LDA predicts that CaYC4 (Cmmm) (+1% uniaxial strain along [001]) has a DOS near EF (about ±0.2 eV) of 0.161 states/eV per atom.
HSE06 gives tetragonal ZrTiSi (No. 139) a calculated VBM–CBM gap of 0.00 eV.
MS-PBEl gives trigonal CsMgSbBr₆ (No. 149) an enthalpy of formation of -1.24 eV atom⁻¹.
MACE-MPA-0 (machine-learned potential) predicts that tetragonal ZrNbGe₂Sb₂ (No. 99) ((001) plane strained biaxially by -2%) has an E(ε) − E(0) of 14.96 meV atom⁻¹ and an average in-plane stress (σxx + σyy)/2 (tensile > 0) of -6.155 GPa.
AFQMC gives zinc-blende GaN (No. 216) a cohesive energy of 4.570 eV atom⁻¹. Measurements on GaN (P63mc) find a cohesive energy of 204.8 kcal/mol.
LDA predicts that monoclinic BaAs₂ (No. 15) (remark: doubtful: it includes the strain energy of another functional's geometry) has an enthalpy of formation of -0.79 eV atom⁻¹.
r2SCAN predicts that orthorhombic BaPbIn₂N₂ (No. 74) has a minimum optical phonon frequency ω_min at the Γ point (imaginary modes negative) of -198.1 cm⁻¹.
HSE06 predicts that AuFeO2 (R-3m) has a net magnetic moment μ of 1.25 Bohr magnetons per atom.
r2SCAN gives hexagonal V₂AlO (No. 194) a phonon contribution to the basal-plane electrical resistivity at room temperature of 41.17 uOhm cm, a phonon contribution to the c-axis resistivity at room temperature of 448.5 uOhm cm, an e-ph coupling constant of 0.248 and an electron mean free path at room temperature of 3.054 nm.
r2SCAN predicts that cubic RhIn₂ (No. 225) (remark: doubtful) has a DOS near EF (about ±0.2 eV) of 0.492 states/eV per atom and a ΔE (vs. I4/mcm phase) of 17.20 meV atom⁻¹.
r2SCAN+SOC gives PbZn3TeSe2S (Pm) a harmonic average of the effective mass of holes over crystal directions of 0.588 m_e and a ΔE_mix vs. Pm PbZn₃TeSe₃ and Pm PbZn₃TeS₃ of -10.20 meV atom⁻¹.
r2SCAN+SOC predicts that Cu2ZnHfS2Te2 (Fmm2) (at 4 GPa) has a volume of 22.3 Å³/atom.
N12 gives rock-salt CdS (No. 225) (uniaxially strained by +1% along [110]) a volume of 19.9 Å³/atom. When unstrained CdS (F-43m) is measured, the volume is 24.81 Å³/atom (diffraction).
TM predicts that tetragonal ordered CaS₀.₇₅Se₀.₂₅ (No. 123) has a volume of 23.6 Å³/atom.
MACE-MPA-0 (machine-learned potential) predicts that Al4AsSb3 (Pmm2) has an enthalpy of formation of -0.23 eV atom⁻¹.
RPA@r2SCAN predicts that orthorhombic ordered Zr₀.₅Ti₁.₅N (No. 38) has an enthalpy of formation of -1.27 eV atom⁻¹.